Within r2SCAN, WN2 (space group Pa-3) is found to have an elastic shear modulus of 91 GPa and a modulus of elasticity in tension of 251 GPa.
cubic magnesium zinc aluminum oxide MgZnAl$_4$O$_8$ (space group F$\bar{4}$3m, #216) was studied in r2SCAN, where its elastic shear modulus equals 108 GPa and its modulus of elasticity in tension equals 276 GPa.
InSb2Se3S3 (space group P-31m) was studied in r2SCAN+rVV10, where its elastic shear modulus equals 16 GPa and its modulus of elasticity in tension equals 40 GPa.
Within r2SCAN, trigonal rhodium palladium zinc telluride Rh$_7$PdZn$_6$Te (space group P3m1, #156) is found to have an elastic shear modulus of 62 GPa and a modulus of elasticity in tension of 166 GPa.
Ra3In4Se5 (space group P-3m1) was studied in r2SCAN+rVV10, where its elastic shear modulus equals 18 GPa and its modulus of elasticity in tension equals 45 GPa.
Within r2SCAN+rVV10, rhombohedral potassium silver bismuth telluride K$_4$AgBiTe (space group R3m, #160) is found to have an elastic shear modulus of 6 GPa and a modulus of elasticity in tension of 15 GPa.
orthorhombic yttrium zinc sulfide Y$_6$ZnS$_4$ (space group Cmcm, #63) was studied in r2SCAN, where its elastic shear modulus equals 45 GPa and its modulus of elasticity in tension equals 114 GPa.
cubic Ta-W-Mn compound TaWMn$_2$ (space group Fm$\bar{3}$m, #225) was studied in PBEsol, where its elastic shear modulus equals 103 GPa and its modulus of elasticity in tension equals 275 GPa.
Hf3ZnO (space group Cmcm) was studied in r2SCAN, where its elastic shear modulus equals 89 GPa and its modulus of elasticity in tension equals 226 GPa.
orthorhombic PbBiO$_2$Cl (space group Cmcm, #63) was studied in r2SCAN, where its elastic shear modulus equals 24 GPa and its modulus of elasticity in tension equals 62 GPa.
Within r2SCAN, MgTi3O7 (space group P-1) is found to have an elastic shear modulus of 90 GPa and a modulus of elasticity in tension of 232 GPa.
Within r2SCAN, hexagonal molybdenum technetium carbide Mo$_2$Tc$_2$C$_3$ (space group P$\bar{6}$m2, #187) is found to have an elastic shear modulus of 232 GPa and a modulus of elasticity in tension of 572 GPa.
rhombohedral titanium molybdenum zinc carbide Ti$_5$Mo$_2$Zn$_2$C$_6$ (space group R3m, #160) was studied in r2SCAN, where its elastic shear modulus equals 130 GPa and its modulus of elasticity in tension equals 322 GPa.
Within r2SCAN, Ca2Y2HfCO2N2 (space group I4/mmm) is found to have an elastic shear modulus of 115 GPa and a modulus of elasticity in tension of 277 GPa.
rhombohedral barium scandium indium telluride BaSc$_6$In$_7$Te$_{14}$ (space group R$\bar{3}$, #148) was studied in r2SCAN+rVV10, where its elastic shear modulus equals 22 GPa and its modulus of elasticity in tension equals 55 GPa.
When MgO (Fm-3m) is measured, the shear modulus is 131 GPa and the Young's modulus is 303.4 GPa (ceramic). Within r2SCAN, h-MgO (space group P6$_3$/mmc, #194) is found to have an elastic shear modulus of 68 GPa and a modulus of elasticity in tension of 175 GPa.
Within r2SCAN+rVV10, monoclinic lead gallium fluoride PbGaF$_7$ (space group C2/m, #12) is found to have an elastic shear modulus of 49 GPa and a modulus of elasticity in tension of 118 GPa.
tetragonal bismuth iron chloride BiFeCl$_4$ (space group P4/nnc, #126) was studied in r2SCAN, where its elastic shear modulus equals 5 GPa and its modulus of elasticity in tension equals 12 GPa.
Pt7Zn (space group Fm-3m) was studied in r2SCAN, where its elastic shear modulus equals 69 GPa and its modulus of elasticity in tension equals 189 GPa.
hexagonal Pt-Tl-Ga compound Pt$_6$TlGa$_5$ (space group P$\bar{6}$2m, #189) was studied in r2SCAN, where its elastic shear modulus equals 39 GPa and its modulus of elasticity in tension equals 108 GPa.
Within r2SCAN, orthorhombic barium protactinium tantalum oxide BaPaTaO$_6$ (space group Pna2$_1$, #33) is found to have an elastic shear modulus of 52 GPa and a modulus of elasticity in tension of 135 GPa.
Within r2SCAN, rhombohedral cobalt nickel gallium antimonide Co$_2$Ni$_5$Ga$_4$Sb$_4$ (space group R$\bar{3}$m, #166) is found to have an elastic shear modulus of 67 GPa and a modulus of elasticity in tension of 173 GPa.
Within r2SCAN, orthorhombic hafnium aluminum carbide Hf$_2$AlC (space group Cmcm, #63) is found to have an elastic shear modulus of 113 GPa and a modulus of elasticity in tension of 273 GPa.
Within r2SCAN, spinel CdIn$_2$Se$_4$ is found to have an elastic shear modulus of 19 GPa and a modulus of elasticity in tension of 52 GPa.